Relaxed structures from a DFT study of SiGe (F-43m) with Se on 1.56% of the Ge sites (3.7×10²⁰ cm⁻³); ordered alloy, periodic array of neutral dopants, at the undoped r2SCAN lattice

They can include metastable forms, forms that only their symmetry keeps from distorting, and reference structures, such as a clean host or a free molecule. Many lattices were held, and may come from another functional.

A doped cell (63 Ge, 1 Se and 64 Si atoms), relaxed in r2SCAN on the undoped crystal's lattice:
128
Lattice="0 11.0936 11.0936 11.0936 0 11.0936 11.0936 11.0936 0" pbc="T T T"
Se 0 0 0
Ge 5.547 5.547 -0.001
Si 4.162 4.162 1.389
Si 6.931 6.931 1.389
Si 1.476 1.476 1.476
Si 9.617 9.617 1.476
Ge 5.546 2.772 2.772
Ge 2.772 5.546 2.772
Ge 8.322 5.548 2.772
Ge 5.548 8.322 2.772
Si 4.162 1.389 4.162
Si 1.389 4.162 4.162
Si 6.934 4.16 4.16
Si 4.16 6.934 4.16
Si 9.704 6.931 4.162
Si 6.931 9.704 4.162
Si 12.482 9.705 4.169
Si 9.705 12.482 4.169
Ge 5.547 -0.001 5.547
Ge 2.772 2.772 5.546
Ge 8.322 2.772 5.548
Ge -0.001 5.547 5.547
Ge 5.547 5.547 5.547
Ge 11.095 5.547 5.547
Ge 2.772 8.322 5.548
Ge 8.322 8.322 5.546
Ge 5.547 11.095 5.547
Ge 11.094 11.094 5.55
Si 6.931 1.389 6.931
Si 4.16 4.16 6.934
Si 9.704 4.162 6.931
Si 1.389 6.931 6.931
Si 6.934 6.934 6.934
Si 12.479 6.934 6.934
Si 4.162 9.704 6.931
Si 9.706 9.706 6.935
Si 15.254 9.708 6.934
Si 6.934 12.479 6.934
Si 12.481 12.481 6.935
Si 9.708 15.254 6.934
Ge 5.548 2.772 8.322
Ge 2.772 5.548 8.322
Ge 8.322 5.546 8.322
Ge 5.546 8.322 8.322
Ge 11.095 8.32 8.32
Ge 8.32 11.095 8.32
Ge 13.867 11.092 8.32
Ge 11.092 13.867 8.32
Si 9.617 1.476 9.617
Si 1.476 9.617 9.617
Si 6.931 4.162 9.704
Si 12.482 4.169 9.705
Si 4.162 6.931 9.704
Si 9.706 6.935 9.706
Si 15.254 6.934 9.708
Si 6.935 9.706 9.706
Si 12.48 9.707 9.707
Si 18.019 9.705 9.705
Si 4.169 12.482 9.705
Si 9.707 12.48 9.707
Si 15.252 12.481 9.706
Si 6.934 15.254 9.708
Si 12.481 15.252 9.706
Si 9.705 18.019 9.705
Ge 5.547 5.547 11.095
Ge 11.094 5.55 11.094
Ge 8.32 8.32 11.095
Ge 13.867 8.32 11.092
Ge 5.55 11.094 11.094
Ge 11.094 11.094 11.094
Ge 16.637 11.094 11.094
Ge 8.32 13.867 11.092
Ge 13.867 13.867 11.095
Ge 19.4 13.881 11.108
Ge 11.094 16.637 11.094
Ge 13.881 19.4 11.108
Si 9.705 4.169 12.482
Si 6.934 6.934 12.479
Si 12.481 6.935 12.481
Si 4.169 9.705 12.482
Si 9.707 9.707 12.48
Si 15.252 9.706 12.481
Si 6.935 12.481 12.481
Si 12.48 12.48 12.48
Si 18.019 12.482 12.482
Si 9.706 15.252 12.481
Si 15.254 15.254 12.479
Si 12.482 18.019 12.482
Ge 11.092 8.32 13.867
Ge 8.32 11.092 13.867
Ge 13.867 11.095 13.867
Ge 19.4 11.108 13.881
Ge 11.095 13.867 13.867
Ge 16.637 13.87 13.87
Ge 22.172 13.881 13.881
Ge 13.87 16.637 13.87
Ge 19.411 16.644 13.87
Ge 11.108 19.4 13.881
Ge 16.644 19.411 13.87
Ge 13.881 22.172 13.881
Si 9.708 6.934 15.254
Si 6.934 9.708 15.254
Si 12.481 9.706 15.252
Si 9.706 12.481 15.252
Si 15.254 12.479 15.254
Si 12.479 15.254 15.254
Si 18.027 15.254 15.254
Si 15.254 18.027 15.254
Ge 11.094 11.094 16.637
Ge 13.87 13.87 16.637
Ge 19.411 13.87 16.644
Ge 16.64 16.64 16.64
Ge 13.87 19.411 16.644
Ge 19.411 19.411 16.637
Si 9.705 9.705 18.019
Si 12.482 12.482 18.019
Si 15.254 15.254 18.027
Si 18.027 18.027 18.027
Ge 13.881 11.108 19.4
Ge 11.108 13.881 19.4
Ge 16.644 13.87 19.411
Ge 13.87 16.644 19.411
Ge 19.411 16.637 19.411
Ge 16.637 19.411 19.411
Ge 22.172 19.4 19.4
Ge 19.4 22.172 19.4
Ge 13.881 13.881 22.172
Ge 19.4 19.4 22.172
